orthorhombic Sr$_2$CoAuIn$_4$ intermetallic (Amm2) | r2SCAN | cell volume per atom 25 Å3/atom
tetragonal CBr$_4$ (I$\bar{4}$2m), external pressure of 3 GPa | SCAN+rVV10 | hole eff. mass (directional harmonic avg.) 1.011 m_0
tetragonal Fe$_4$Co$_3$Ni intermetallic (I4/mmm) | MACE-MPA-0 (machine-learned potential) | lowest zone-centre optic mode frequency (negative when imaginary) 147.7 cm-1
tetragonal Lu$_3$PdNi$_2$ intermetallic (P4/mmm), (100) biaxial strain, ε = +2% | PBEsol | calculated VBM–CBM gap 0.0 eV
hexagonal tantalum niobium carbide TaNbC$_2$ (P$\bar{6}$m2) | LDA | density of electronic states g(E) within roughly 0.2 eV on either side of the Fermi level 0.399 states/eV per atom
orthorhombic Si$_4$Ge$_3$Sn (Amm2), external pressure of 2 GPa | HSE06 | longest center-to-vertex distance in the Sn coordination polyhedron 2.521 Å | volume strain ε$_V$ -2.376 %
hexagonal scandium cobalt boride ScCo$_3$B$_2$ (P6/mmm) | LDA | cell volume per atom 10 Å3/atom [lab value: volume = 10.23 Å³/atom (diffraction)]
Co8NiIr (P3m1) | PBEsol+DMFT | maximum PM-phase persistent d-shell moment 0.821 μB | largest instantaneous d-shell magnetic moment 1.618 μB | quasiparticle mass renormalisation 2.082
hexagonal Y$_2$H$_2$BrI$_3$ (P$\bar{6}$m2), P3m1 configuration, 15% heteroatomic pairs | r2SCAN+D3(BJ) | cell volume per atom 25 Å3/atom
tetragonal copper niobium oxide CuNb$_2$O$_6$ (P4$_2$/mnm) | PBEsol+SOC | largest local magnetic moment (spin contribution) 0.588 μB | largest magnitude of the atomic orbital moment μ$_L$ 0.056 μB
cubic magnesium iron hydride Mg$_2$FeH$_6$ (Fm$\bar{3}$m), shear strain of +2.25% between the [110] and [001] directions | MACE-MPA-0 (machine-learned potential) | ΔE vs. the undeformed cell 0.720 meV/atom | τ 1.423 GPa
IrCo3 (Imm2), -1.6% biaxial strain in the (001) plane | HSE06 (remark: doubtful: the cells may be in different spin or electronic states, so their differences needn't come from the stated change) | density of electronic states g(E) within roughly 0.2 eV on either side of the Fermi level 0.447 states/eV per atom | spin polarisation in the vicinity of the Fermi level -34.61 % | largest local magnetic moment (spin contribution) 2.087 μB
monoclinic LiH$_3$NBr (P2$_1$) | r2SCAN+D3(BJ) | CBM effective mass 0.44 m_0
2H-NiSrO$_3$, external pressure of 9 GPa | r2SCAN | strong-absorption edge at α = 10 × 10⁴ cm⁻¹ 2.140 eV | n(193 nm) 1.466
trigonal indium gallium scandium nitride In$_5$Ga$_2$ScN$_8$ (P3m1) | AK13 (remark: doubtful) | average electronic part of the relative permittivity 6.473 | long-wavelength index of refraction (isotropic average) 2.544
rhombohedral ZrNb$_3$Os intermetallic (R3m) | MS-PBEl (remark: doubtful: it includes the strain energy of another functional's geometry) | heat of formation -0.2 eV/atom
Sc4PTeSeS (P2/m) | BEEF-vdW | density of electronic states g(E) within roughly 0.2 eV on either side of the Fermi level 0.486 states/eV per atom
trigonal La$_2$Au$_6$Al intermetallic (P$\bar{3}$m1), +1.6% strain along [0001], no Poisson relaxation | PBEsol | density of electronic states g(E) within roughly 0.2 eV on either side of the Fermi level 0.456 states/eV per atom | uniaxial stress (tension positive) 2.228 GPa
Sn4SSe6Te (P3m1), +4.5% uniaxial strain along [11-20], other dimensions held | HSE06+D3(BJ) | calculated VBM–CBM gap 0.0 eV
tetragonal TaFeLaBaO$_6$ (I$\bar{4}$), uniaxial [100] strain of -0.8% | r2SCAN-L | magnetization M 0.4 μB per atom
tetragonal magnesium mercury lead arsenide MgHgPb$_2$As$_4$ (I$\bar{4}$), in the MgHgSn$_2$As$_4$ lattice | r2SCAN | elastic constant C$_{44}$ 28.42 GPa | Hill-averaged Poisson ratio 0.356 | longitudinal wave velocity of the polycrystalline aggregate 3.558 km/s | transverse elastic wave velocity in the polycrystal 1.681 km/s | θ$_D$ from the mean sound velocity 185.3 K
NbCu3Al2 (P63/mmc) | SevenNet-0 (machine-learned potential) | cell volume per atom 14 Å3/atom
AuAgNi6In4 (P3m1) | PBEsol | heat of formation 0.0 eV/atom
Sc4Fe3Pd (Cmmm) | PBEsol (remark: doubtful: it relaxed to a cell whose proportions differ from the given one's by over 8%) | magnetization M 0.2 μB per atom
tetragonal ZrPb$_2$O$_2$Se$_2$ (I4/mmm) | mBEEF | heat of formation -1.7 eV/atom
tetragonal W$_2$IrPtNi$_2$ intermetallic (P4mm), in the W$_2$CoPtNi$_2$ lattice | LAK (remark: doubtful) | density of electronic states g(E) within roughly 0.2 eV on either side of the Fermi level 0.890 states/eV per atom
orthorhombic scandium bismuth selenide Sc$_4$Bi$_3$Se (Cmmm), Cmmm site ordering | PBEsol | density of electronic states g(E) within roughly 0.4 eV on either side of the Fermi level 0.413 states/eV per atom
monoclinic gallium aluminum sulfide GaAl$_2$S$_3$ (C2/m) | r2SCAN-L (remark: doubtful: it includes the strain energy of another functional's geometry) | heat of formation -0.9 eV/atom
rock-salt SrO, (110) biaxial strain, ε = +3% | HSE06 | calculated minimum direct energy gap 4.853 eV | hole eff. mass (directional harmonic avg.) 0.912 m_0 | ΔE vs. the undeformed cell 17.99 meV/atom | avg. in-plane stress (+ = tension) 5.435 GPa [lab value: SrO (Fm-3m): smallest direct gap = 5.79 eV (at X, at an unstated temperature, by optical measurements, on a single crystal)]
HfNi2As2 (I4/mmm) | PET-OMat-S (machine-learned potential) | lowest zone-centre optic mode frequency (negative when imaginary) 98.01 cm-1
AlB2-type TaB$_2$ (P6/mmm) | r2SCAN+rVV10 | density of electronic states g(E) within roughly 0.2 eV on either side of the Fermi level 0.319 states/eV per atom | average Fermi velocity 9.180 10⁵ m/s | G$_H$ 209.3 GPa | aggregate Young's modulus Y (VRH) 515.2 GPa | elastic constant C$_{11}$ 625.4 GPa | elastic constant C$_{12}$ 156.7 GPa [lab value: shear modulus = 228 GPa (powder), Young's modulus = 551 GPa]
monoclinic ZnCd$_3$MgS$_3$Se$_2$ (Cm), Cm configuration, 37% heteroatomic pairs | WC | calculated VBM–CBM gap 1.3 eV